DFT results

At the r²SCAN level, Zr2CAs (R3m, rhombohedral) shows an electrical resistivity at 300 K of 58.9 μΩ·cm.
According to r²SCAN, CsCl-type RuAl (-1% biaxial strain in the (110) plane) has an electrical resistivity at 300 K of 6.5 μΩ·cm. In the lab, unstrained RuAl (Pm-3m) shows a resistivity of 14.3 μΩ cm (polycrystal, 300 K, van der Pauw).
At the r²SCAN level, Pt3In (Cmmm, orthorhombic) shows an electrical resistivity at 300 K of 12.7 μΩ·cm.
According to PBEsol, Y2Sc2Si2N (I4/mmm, tetragonal) has an electrical resistivity at 300 K of 76.9 μΩ·cm.